Calculated properties

When a (0001)-oriented surface of rhombohedral yttrium oxide (Y2O3) (R-3c, rhombohedral) (7.5 Å slab) is calculated with PBEsol, the VBM depth below vacuum is 4.2 eV.

When orthorhombic Gd-Co-Ni compound GdCo3Ni2 (Cmmm, orthorhombic) is calculated with PBEsol (remark: not the ground state; doubtful: the cell and its end members may not have kept one structure), the mixing energy relative to GdNi5 and GdCo5 in the P6/mmm structure is 27.63 meV per atom.

We ran PBEsol on orthorhombic Co-Fe compound CoFe (010) (Cmmm, orthorhombic) (4.0 Å slab) and found that its net magnetic moment μ is 2.3 μB per atom.

We ran PET-MAD-S 1.6 (machine-learned potential) on cubic Ge4Te3S (Pm-3m, cubic) and found that its enthalpy of formation is 0.0 eV per atom.

We ran PBE on the (11-20) surface of PbSnSeTe (R3m) (6.6 Å film) and found that its EA is 4.0 eV.

Measurements on PtS (P42/mmc) find a volume of 18.36 Å³/atom (diffraction). When PtS (P42/mmc) is calculated with PET-MAD-S 1.6 (machine-learned potential), the volume per atom is 19 Å3/atom.

When a neutral vacant Cd site in perovskite CsCdF3 (calculated in a cell of 35 atoms) is calculated with PBE+D3(BJ), the M_tot per cell is 2 μ_B and the largest local magnetic moment (spin contribution) is 0.126 μ_B.

We ran PBEsol on orthorhombic barium strontium zirconium oxide (BaSr3Zr2O8) (Amm2, orthorhombic) and found that its volume per atom is 16 Å3/atom.

When a sheet of ZrSnS4 (P2/m) (1 layer) is calculated with LDA, the EA is 6.6 eV.

In the lab, GaSe (P63/mmc) shows a band gap of 2.3 eV (film, 3 layers, 77 K, scanning tunnelling spectroscopy). We ran HSE06@PBE on a free-standing 2D crystal of 2H β-GaSe (2L) and found that its calculated band gap is 2.3 eV.

When a substitutional N impurity at the O site in tetragonal SnO (25% N-doped) is calculated with r2SCAN, the DOS within ~0.4 eV of E_F is 0.176 states/eV per atom.

We ran PET-OMAD-S (machine-learned potential) on tetragonal copper zinc sulfide (CuZnS2) (P-4m2, tetragonal) and found that its enthalpy of formation is -0.5 eV per atom.